Q: What does vdW-DF-C09 give for TiW₂ (#194)?
A: The V/N is 17.0 Å3/atom.

Task: estimate the PET-MAD-S 1.6 (machine-learned potential) result for TaTcIrAl (#131).
Answer: V/N 14.8 Å3/atom

Experiment gives unstrained Mg2PN3 (Cmc21) a volume of 10.87 Å³/atom (diffraction).
Q: What does r2SCAN give for Mg2PN3 (Cmc21) (-2.4% biaxial strain in the (100) plane)?
A: The V/N is 10.4 Å3/atom.

Task: estimate the PET-OMAD-S (machine-learned potential) result for Rb₄KNaAs₂ (#187).
Answer: V/N 37.4 Å3/atom

Task: estimate the r2SCAN result for AuSi₄Sb₂ (#12) (+1% (001) biaxial strain).
Answer: V/N 22.0 Å3/atom

Q: What does PBEsol give for W₂Mn₄GeSi (#123)?
A: The V/N is 12.1 Å3/atom.

Q: What does SevenNet-l3i5 (machine-learned potential) give for Y₃Au₂Ag₃ (#189)?
A: The V/N is 23.2 Å3/atom.

Task: estimate the PBEsol result for HfZr₃Sb₂P₂ (#156).
Answer: V/N 20.5 Å3/atom

As measured, unstrained Sr3SiO (Pnma) has a volume of 25.54 Å³/atom (diffraction).
Task: estimate the PBEsol result for Sr₃SiO (#74) (+0.5% (100) biaxial strain).
Answer: V/N 25.0 Å3/atom

Task: estimate the PBEsol result for BaZnGa₂ (#63).
Answer: V/N 22.4 Å3/atom

Task: estimate the r2SCAN result for ordered Pt₂Si₀.₅Ge₀.₅ (#31).
Answer: V/N 15.2 Å3/atom

In the lab, MnCo2Si (Fm-3m) shows a volume of 11.09 Å³/atom (diffraction).
Task: estimate the PET-OMat-S (machine-learned potential) result for Heusler MnCo₂Si.
Answer: V/N 11.2 Å3/atom

Q: What does PBEsol give for Ga₆PAs₅ (#5)?
A: The V/N is 22.2 Å3/atom.

When C16H4F10N4 (P-1) at ambient pressure is measured, the volume is 10.82 Å³/atom (100 K, diffraction).
Q: What does rVV10 give for C16H4F10N4 (P-1) (at 2 GPa)?
A: The V/N is 9.7 Å3/atom.

Task: estimate the SevenNet-0 (machine-learned potential) result for LiCa2AgP2 (P-6m2).
Answer: V/N 20.3 Å3/atom

Q: What does PET-OMat-S (machine-learned potential) give for LiCa2RuO6 (I4/m)?
A: The V/N is 11.3 Å3/atom.